DFT results

1. PbCd2Hg2Se5 in P1, neutral Se vacancy (next to 1 Cd, 1 Hg and 2 Pb), 30-atom cell: evGW0@r2SCAN (remark: doubtful: the k-mesh, or the interpolation on it, may be too coarse) calculated maximum gap around the Fermi energy 0.758 eV, calculated occupied-unoccupied gap 0.758 eV
2. alpha-germanium nitride, point defect Na_Ge (site 2 of 2), site fraction 1/12: HSE06 calculated maximum gap around the Fermi energy 1.192 eV, calculated occupied-unoccupied gap 1.192 eV, total magnetic moment per cell 3 μB, largest local magnetic moment (spin contribution) 0.661 μB
3. K2CuBr3 in Pnma, neutral Br vacancy (site 1 of 3), 48-atom cell: HSE06 calculated maximum gap around the Fermi energy 2.066 eV, calculated occupied-unoccupied gap 0.952 eV, total magnetic moment per cell 1 μB, largest local magnetic moment (spin contribution) 0.173 μB
4. HP2-silicon disulfide, point defect Au_Si (site 3 of 3), site fraction 1/12: r2SCANh calculated maximum gap around the Fermi energy 2.616 eV, calculated occupied-unoccupied gap 0.807 eV, total magnetic moment per cell 1 μB, largest local magnetic moment (spin contribution) 0.235 μB
5. Y2ScAlO6 in R-3, Pb substituting for Sc, 1 in 4: GW (G0W0@HSE06) (remark: doubtful) calculated maximum gap around the Fermi energy 2.095 eV
6. orthorhombic AgCNS: HISS+SOC calculated maximum gap around the Fermi energy 3.992 eV, calculated occupied-unoccupied gap 3.992 eV; vs measured: AgCNS (C2/c): band gap = 3.4 eV (powder, nanostructure, diffuse reflectance)
7. Pb7S5Se2 in C2/m, In substituting for Pb (site 1 of 4), 1 in 21: PBEsol calculated maximum gap around the Fermi energy 0.350 eV, calculated occupied-unoccupied gap 0.000 eV
8. Ge2Bi2Se5, point defect Br_Se (next to 3 Bi) in a sheet, with 20% bromine: TASK calculated maximum gap around the Fermi energy 1.371 eV, calculated occupied-unoccupied gap 0.000 eV
9. Ga3AlSe3S in P63mc: HISS calculated maximum gap around the Fermi energy 2.210 eV, calculated occupied-unoccupied gap 2.210 eV
10. chalcopyrite silver aluminium sulfide, point defect O_S, site fraction 1/16: vdW-DF-C09 calculated maximum gap around the Fermi energy 1.912 eV, calculated occupied-unoccupied gap 1.912 eV; vs measured: undoped AgAlS2 (I-42d): band gap = 3.13 eV (single crystal, room-temperature gap)
11. BiAt in C2/m: HSE06+D3(BJ) calculated maximum gap around the Fermi energy 0.787 eV, calculated occupied-unoccupied gap 0.787 eV
12. InGa3As4 in Pm: HSE12 calculated maximum gap around the Fermi energy 1.069 eV, calculated occupied-unoccupied gap 1.069 eV; vs measured: In0.25Ga0.75As (alloy, F-43m): band gap = 1.18 eV (film, strained on GaAs, optical measurement)